r2SCAN+rVV10 predicts that CoO6V3 [R3] has a formation energy of -2.42 eV per atom.
r2SCAN+U predicts that CrMn2O4 [C2/c] has a formation energy of -2.19 eV per atom.
r²SCAN predicts that NiV3S6 [C2/m] has a formation energy of -1.00 eV per atom.
r²SCAN gives LiCoPdF6 [P-31c] a formation energy of -2.14 eV per atom.
r²SCAN predicts that ThFe2 [Fd-3m] has a formation energy of 0.12 eV per atom.
r²SCAN predicts that TlSiI3 [R3c] has a formation energy of -0.33 eV per atom.
GGA-PBE gives Ac2BiPt2 [P4/mbm] a formation energy of -1.04 eV per atom.
r²SCAN gives GaLu2Pd2Zn [P-62m] a formation energy of -0.83 eV per atom.
r²SCAN gives AcAlO3 [Pm-3m] a formation energy of -3.60 eV per atom.
r²SCAN gives Ba2CrO6W [I4/mmm] a formation energy of -2.76 eV per atom.
r²SCAN predicts that B4C4EuTh [P4/m] has a formation energy of -0.47 eV per atom.
r2SCAN+rVV10 gives Na2PbCl6 [P21/c] a formation energy of -1.47 eV per atom.
r²SCAN predicts that ZrMnFe3P2 [Pmn21] has a formation energy of -0.63 eV per atom.
r2SCAN+rVV10 predicts that CaSe4Y2 [Cmmm] has a formation energy of -2.12 eV per atom.
r²SCAN gives CsO4Os [I4_1/a] a formation energy of -1.40 eV per atom.
HSE gives Al2Be2O5 [C2/m] a formation energy of -2.78 eV per atom.
GGA-PBE predicts that Al2B2Li3Sc2 [P-6m2] has a formation energy of -0.33 eV per atom.
r²SCAN gives CCeRh3 [Pm-3m] a formation energy of -0.41 eV per atom.
r2SCAN+rVV10 gives AgRb2SbTe4 [Fddd] a formation energy of -0.55 eV per atom.
r2SCAN+U gives CrF4V [C2/m] a formation energy of -2.83 eV per atom.
r2SCAN+rVV10 predicts that RbSb [P2_12_12_1] has a formation energy of -0.57 eV per atom. Experiment gives it a formation enthalpy of -100 kJ/mol (298.15 K, National Bureau of Standards selected value).
GGA-PBE predicts that Ag2Cs5F8 [Immm] has a formation energy of -2.12 eV per atom.
r²SCAN gives BaO6PbSeSi [P1] a formation energy of -2.19 eV per atom.
r²SCAN gives CeO4P [I4_1/a] a formation energy of -3.19 eV per atom. Measurements on CeO4P (monoclinic, P21/c) find a formation enthalpy of -1939 kJ/mol.
r²SCAN gives CFe7Zn [I-4m2] a formation energy of 0.07 eV per atom.
r²SCAN gives AgMn(SeO3)2 [P21/c] a formation energy of -1.04 eV per atom.
r²SCAN gives GeLiLu [P-62m] a formation energy of -0.76 eV per atom.
r2SCAN+U gives Ag3Cl8Co [P-3] a formation energy of -0.62 eV per atom.
r²SCAN gives MgNa3NbO5 [P-1] a formation energy of -2.51 eV per atom.
r2SCAN+rVV10 predicts that AuBr3Rb [C2/m] has a formation energy of -0.96 eV per atom.
r2SCAN+U gives FeO [I4_1/a] a formation energy of -1.43 eV per atom. Experimentally, FeO (Fm-3m) has a formation enthalpy of -1.41 eV/atom (powder, tabulated thermochemical value).
r2SCAN+U predicts that Ca5Fe3O12 [P-1] has a formation energy of -2.27 eV per atom.